Computed values

Compound  Symmetry  Case  measured  Theory  Result
Tl2TeBr6  Fm-3m, no. 225  -  Tl2TeBr6 (P4/mnc): optical gap = 2.06 eV (optical)  DFT-HSE06  calculated band gap 2.35 eV
GdYNi4  F-43m  -  -  DFT-r2SCAN  heat of formation -0.35 eV/atom
Sr2CaWO6  Imm2, no. 44  -  Sr2CaWO6 (P21/c): band gap = 3.6 eV (powder, diffuse reflectance)  DFT-HSE06  calculated band gap 4.25 eV
Ba2IrCl  R-3m, no. 166  -  -  r2SCAN+rVV10  density 6.45 g cm⁻³; E_hull (compound itself excluded from the hull) 103 meV/atom; energy of cohesion 4.53 eV/atom
ordered Cs0.5Li0.5Br  P4/nmm, no. 129  -  -  DFT-r2SCAN  heat of formation -1.89 eV/atom
(NO2)OsF6  Cmmm  -  -  r2SCAN+rVV10  calculated smallest direct gap 1.80 eV
NpSe3  P2_1/m, no. 11  -  -  r2SCAN+rVV10  heat of formation -1.24 eV/atom
CsLuHf2O6  Cmcm, no. 63  -  -  r2SCAN+rVV10  net spin moment 0.00 Bohr magnetons per atom
MgZn2Sb2  P-3m1, no. 164  ISPIN = 1  -  DFT-r2SCAN  calculated band gap 0.00 eV
Na3Sr(SO4)2F  Fmm2, no. 42  -  -  DFT-PBEsol  volume 13.9 A^3/atom
K2CuAuCl6  P-1, no. 2  -  -  HSEsol  net spin moment 0.00 Bohr magnetons per atom
LiScTl  P63/mmc  -  -  DFT-r2SCAN  largest atomic magnetic moment 0.16 μB; magnetization 0.05 T; magnitude of the spin polarisation P at the Fermi energy 44 %; energetic preference for ferromagnetism over the lowest-lying alternative ordering 1.4 meV per magnetic atom